DFT results

B2AlP2As in I-4m2
functional: DFT (PBEsol)
calculated lowest direct bandgap: 0.557 eV

K2NiF4-type VSr2O4
functional: PET-OMat-S (machine-learned potential)
cell volume per atom: 13.9 Å^3/atom
experiment: volume = 13.22 Å³/atom (diffraction)

monoclinic HfSiP2 in Pm
functional: DFT (r2SCAN)
ΔHf: -0.77 eV atom⁻¹

tetragonal HgCuAgSiTe4 in I-4
functional: PET-OMat-S (machine-learned potential)
ΔHf: -0.12 eV atom⁻¹

MgZnSe2 in I-42d
functional: DFT (PBEsol)
mean electronic dielectric constant ε∞: 5.897
directionally averaged long-wavelength refractive index: 2.428
optical birefringence (extraordinary minus ordinary): 0.018

CsKRb2Br4F4 in Amm2
functional: r²SCAN+D4
reciprocal of the direction-averaged inverse hole effective mass: 2.359 m_e
maximum phonon frequency at Γ (simulation cell): 288.8 cm^-1
energy of mixing ΔE_mix (reference states: CsRbBr2F2 and KRbBr2F2, both in space group I4mm): 8.579 meV atom⁻¹

Mg2PtSi2 in P4/mbm
functional: hybrid DFT (HSE06)
N(E) within ~0.2 eV of EF: 0.216 states/eV per atom

orthorhombic Cu3PtRh2 in Amm2, applied [100]–[010] shear of +2.25%
functional: DFT (r2SCAN)
average nearest-neighbor distance ⟨dNN⟩: 2.574 angstrom
minimum distance from Pt to its nearest neighbors: 2.630 angstrom
longest Pt bond length in the first coordination shell: 2.710 angstrom

hexagonal Al3AgMg3Ge2 in P-62m
functional: PET-MAD-S 1.6 (machine-learned potential)
B0: 69 GPa

orthorhombic Rb4I3BrF4 in Amm2, uniaxially strained by +1.5% along [001], zero transverse strain
functional: DFT (r2SCAN)
average nearest-neighbor distance ⟨dNN⟩: 2.657 angstrom
minimum distance from F to its nearest neighbors: 2.466 angstrom
longest F bond length in the first coordination shell: 2.948 angstrom

tetragonal In2AuPd in P4/mmm, at a pressure of 10 GPa
functional: WC+SOC
calculated bandgap: 0.00 eV

orthorhombic Al3Ag in Pmmm
functional: MS2
N(E) within ~0.2 eV of EF: 0.312 states/eV per atom

monoclinic CaSbS2Br in C2/m
functional: PET-MAD-S 1.6+D3(BJ) (machine-learned potential)
VRH shear modulus G: 17.89 GPa
Hill Young's modulus EH: 44.69 GPa
νH: 0.249
longitudinal sound velocity vl (polycrystalline): 3.745 km s⁻¹
polycrystalline shear wave velocity: 2.164 km s⁻¹
Debye temperature from elastic constants: 239.6 K

orthorhombic La2Zn in Cmcm
functional: HSEsol
cell volume per atom: 29.7 Å^3/atom

monoclinic AlCu3Sr2 in Cm
functional: DFT (PBEsol)
remark: without LO-TO splitting
highest phonon wavenumber at q = 0 (without LO–TO splitting): 252 cm^-1

hexagonal NbTaCN in P6_3mc
functional: hybrid DFT (HSE06)
N(E) within ~0.2 eV of EF: 0.220 states/eV per atom